Calculated properties

In4Te3 [Pnnm] by HSEsol => ΔEf -0.35 eV/atom; vs measured: formation enthalpy -235.5 kJ/mol (powder, 298.15 K, bomb calorimetry of the reaction with Te to InTe)
Mg3Rh2Cd3 [P-62m, No. 189], (11-20)-oriented surface by r²SCAN => surface energy 1.14 J m-2